Simulation summary

According to DFT (r2SCAN), NiHoSb (F-43m) (remark: 4f levels left out) has a calculated energy band gap of 0.40 eV. As measured, it has a band gap of 0.15 eV (thermal activation gap).

At the hybrid DFT (HSE06) level, ZrSiS (P4/nmm) shows a calculated energy band gap of 0.00 eV. As measured, it has a band gap of 0 eV (tetragonal layered, metallic, no gap).